Simulation summary

| compound | symmetry | system | measured | method | remark | result |
|---|---|---|---|---|---|---|
| InGa2Al2Sb5 | R3m | (11-20) surface, 8.9 Å film | - | MACE-MPA-0 (machine-learned potential) | - | γ_surf 0.43 J/m2 |
| (010)-oriented monoclinic Cd2 Hg1 S2 Se1 surface | Cm, no. 8 | thickness t = 6.2 Å | - | LDA | - | IP 5.81 eV |
| M'-YTaO4 | P2/c | - | optical gap 5.1 eV (at an unstated temperature, from absorption and luminescence, on a powder) | GGA-PBEsol | - | calculated VBM–CBM gap 4.00 eV |
| hexagonal In1 Te1 | P6_3/mmc, no. 194 | - | In1 Te1 (P63/mmc): band gap 1.8 eV (film, 2 layers, scanning tunnelling spectroscopy) | r²SCAN | - | calculated direct band gap 0.708 eV |
| monoclinic C | C2/m, no. 12 | neutral single vacancy (site 1 of 2), simulation box of 36 atoms | - | LDA | doubtful: the moment doesn't fit the electron count, so bands are partly filled on this k-mesh | calculated HOMO-LUMO gap 0.000 eV |
| Hf3Se5S | P31m | sheet, 1 layer | - | r2SCAN+D3(BJ) | - | average distance from each atom to its closest neighbor 2.606 Å; z_max − z_min of the atomic positions 3.131 Å; unit-cell edge length a 6.460 Å |
| (10-10)-oriented rhombohedral ordered Ga0.5In0.5N surface | R-3m, no. 166 | thickness t = 5.4 Å | Ga0.5In0.5N (alloy, wurtzite, P63mc): band gap 1.75 eV (film, 295 K, optical absorption) | HSE | - | calculated direct band gap 0.288 eV |
| TaSi2 | P3112 | Nb substituting for Ta, 1 in 9 | - | GGA-PBE | doubtful: it includes the strain energy of another functional's geometry | ΔE_sub -0.26 eV |
| orthorhombic As1 B6 P4 Sb1 | C222, no. 21 | - | - | GGA-PBEsol | - | theoretical density 4.156 g/cm3; average distance from each atom to its closest neighbor 2.001 Å; unit-cell edge length a 4.677 Å; cell length b 14.08 Å; c-axis lattice parameter 4.677 Å; mean separation ⟨d⟩ between arsenic and its 4 closest neighbors 2.054 Å |
| hexagonal Bi1 Pd1 | P6_3/mmc, no. 194 | neutral H interstitial defect, Pd-rich limit, 32-atom supercell | - | PET-MAD-S 1.6 (machine-learned potential) | - | defect formation energy 0.74 eV |
| HfZrGeTiO8 | I-4 | - | - | MACE-MPA-0+D3(BJ) (machine-learned potential) | - | enthalpy of formation -3.06 eV atom⁻¹ |
| tetragonal Cu1 Ni1 | P4/nmm, no. 129 | - | - | MEAM (force field) | - | average volume per atom 11.3 Å3/atom |
| (001)-oriented monoclinic Ag1 Hf1 Rb1 Te3 surface | P2_1/m, no. 11 | thickness t = 10.0 Å | - | HSE | - | calculated VBM–CBM gap 1.48 eV |
| PbCaH4 | Pmn21 | - | - | GGA-PBE | doubtful: it includes the strain energy of another functional's geometry | enthalpy of formation -0.02 eV atom⁻¹ |
| monoclinic O4 Sc1 Ta1 | C2/c, no. 15 | neutral vacant Sc site, simulation box of 24 atoms | - | GGA-PBE | - | mean radial displacement of the defect's first coordination shell (positive outward) 0.157 Å; largest displacement magnitude among host-lattice atoms 0.315 Å |
| triclinic O2 Si1 | P1, no. 1 | substitutional B impurity at the Si site (site 1 of 4), 1 out of 8 | - | r²SCAN | - | net magnetic moment of the simulation cell (spin only) 1 μ_B; highest spin moment of any atom 0.298 μ_B |
| monoclinic ordered Al0.5Ga0.5P0.5As0.5 | Pm, no. 6 | - | - | GFN1-xTB (tight binding) | - | B_0 64 GPa |
| MoCo2 | Fd-3m | Cu substituting for Co, 1 in 16 | - | GGA-PBEsol | - | electronic DOS in a window of about ±0.4 eV centered on the Fermi energy 1.559 states/eV per atom; spin polarisation in the vicinity of the Fermi level -9.00 %; highest spin moment of any atom 0.349 μ_B |
| hexagonal Cd1 Zn5 | P-6m2, no. 187 | neutral vacant Zn site (site 3 of 3), simulation box of 24 atoms | - | LDA | - | electronic DOS in a window of about ±0.4 eV centered on the Fermi energy 0.256 states/eV per atom |
| (110)-oriented monoclinic Mg4 Ni3 surface | C2/m, no. 12 | thickness t = 11.4 Å | - | r2SCAN+rVV10 | - | electronic DOS in a window of about ±0.2 eV centered on the Fermi energy 0.625 states/eV per atom |
| (11-20)-oriented hexagonal P1 Ti1 surface | P6_3/mmc, no. 194 | thickness t = 6.9 Å | - | GGA-PBEsol | - | average distance from each atom to its closest neighbor 2.371 Å; z_max − z_min of the slab's atomic positions 5.671 Å; shortest interatomic distance d_min 2.323 Å |
| IrPtAl3 | P3m1 | - | - | GGA-PBE | - | electronic DOS in a window of about ±0.2 eV centered on the Fermi energy 0.348 states/eV per atom |
| rhombohedral ordered PbSe0.75Te0.25 | R-3m, no. 166 | neutral vacant Se site (site 2 of 2), simulation box of 32 atoms | - | GGA-PBEsol | doubtful | net magnetic moment of the simulation cell (spin only) 0.208 μ_B; highest spin moment of any atom 0.013 μ_B |
| hexagonal Mo3 S16 Sn1 W4 | P-6m2, no. 187 | - | - | LDA | - | calculated VBM–CBM gap 0.00 eV |